First-principles data

crystal, space group, method, result, measured
BiMg2InO6, R3, HSE06, "theoretical smallest direct band-gap energy Eg,dir 2.83 eV; density ρ 6.66 g/cm³; energy above the convex hull of competing phases 12 meV per atom", -
LiBaSb, Pnma, HSE06, "theoretical smallest direct band-gap energy Eg,dir 1.03 eV", -
ScTiNbO6, P4_2nm, HSE06, "theoretical smallest direct band-gap energy Eg,dir 3.73 eV", -
ordered CaHf0.5Ti0.5N2, Pmm2, HSE06, "theoretical smallest direct band-gap energy Eg,dir 2.12 eV", -
K2AgAuH6, I4/mmm, HSE06, "theoretical smallest direct band-gap energy Eg,dir 2.65 eV; density ρ 4.27 g/cm³; energy above the convex hull of competing phases 30 meV per atom", -
CaAgTeF, P4/nmm, HSE06, "theoretical smallest direct band-gap energy Eg,dir 2.25 eV", -
Li4CeSi2, R-3m, HSE06, "theoretical smallest direct band-gap energy Eg,dir 0.86 eV", -
Mg2GaSbO6, R3, HSE06, "theoretical smallest direct band-gap energy Eg,dir 4.71 eV; density ρ 5.40 g/cm³; energy above the convex hull of competing phases 30 meV per atom", -
AlSiTe3, P-31m, HSE06, "theoretical smallest direct band-gap energy Eg,dir 1.77 eV", -
Cr4TaN5, P-6m2, HSE06, "theoretical smallest direct band-gap energy Eg,dir 0.50 eV", -
KHf2N3, I4/mmm, HSE06, "theoretical smallest direct band-gap energy Eg,dir 2.54 eV; density ρ 7.91 g/cm³", -
ordered Na2W0.5Mo1.5O7, P2_1, r2SCAN+rVV10, "theoretical smallest direct band-gap energy Eg,dir 2.63 eV", -
BiF3, R-3, HSE06, "theoretical smallest direct band-gap energy Eg,dir 6.22 eV; theoretical band gap in the presence of spin-orbit coupling 5.30 eV", -
LuBr3, P6_3/mmc, HSE06, "theoretical smallest direct band-gap energy Eg,dir 3.86 eV", -
KLiZrF6, F-43m, HSE06, "theoretical smallest direct band-gap energy Eg,dir 9.08 eV", -
ZrSnS4, P2/m, HSE06+D3, "theoretical smallest direct band-gap energy Eg,dir 1.37 eV; theoretical band gap in the presence of spin-orbit coupling 0.59 eV; density ρ 4.31 g/cm³; energy above the convex hull of competing phases 74 meV per atom", -
InAlS3, R3m, r2SCAN+rVV10, "theoretical smallest direct band-gap energy Eg,dir 2.14 eV", -
ordered Na0.5Li1.5SO4, P2_1, r2SCAN, "theoretical smallest direct band-gap energy Eg,dir 6.44 eV", -
Ca2TiO4, Pbam, HSE06, "theoretical smallest direct band-gap energy Eg,dir 4.41 eV; density ρ 3.77 g/cm³; energy above the convex hull of competing phases 73 meV per atom", -
Ba2AgO2Cl, R-3m, r2SCAN+rVV10, "theoretical smallest direct band-gap energy Eg,dir 3.03 eV", -
FrLaO2, P6_3/mmc, HSE06, "theoretical smallest direct band-gap energy Eg,dir 4.13 eV; density ρ 7.52 g/cm³", -
SrLuTcH6, P6_3mc, HSE06, "theoretical smallest direct band-gap energy Eg,dir 3.39 eV", -
Ba2OTe, P4/nmm, HSE06, "theoretical smallest direct band-gap energy Eg,dir 2.64 eV", optical gap 3.0 eV (approximate value)
RbAuO2, Cmcm, HSE06, "theoretical smallest direct band-gap energy Eg,dir 3.76 eV", -
La2GeBr2, R-3m, HSE06+D3, "theoretical smallest direct band-gap energy Eg,dir 0.82 eV; density ρ 5.31 g/cm³", -
BaCaOsH6, F-43m, HSE06, "theoretical smallest direct band-gap energy Eg,dir 3.63 eV", -
rhombohedral Bi2Se3, R-3m, PBEsol, "theoretical smallest direct band-gap energy Eg,dir 0.15 eV", "band gap 0.22 eV (rhombohedral tetradymite, 10 K, luminescence)"
MgTi2Ir2Sn2, I-42d, HSE06, "theoretical smallest direct band-gap energy Eg,dir 1.67 eV", -
ordered K0.5Na0.5CdP, Pmma, HSE06, "theoretical smallest direct band-gap energy Eg,dir 0.94 eV", -
Sr2CdO2Cl2, C2/m, HSE06, "theoretical smallest direct band-gap energy Eg,dir 5.05 eV", -
KAcS2, P6_3/mmc, HSE06, "theoretical smallest direct band-gap energy Eg,dir 3.83 eV", -
IrSn3As3, Cm, HSE06, "theoretical smallest direct band-gap energy Eg,dir 1.13 eV", -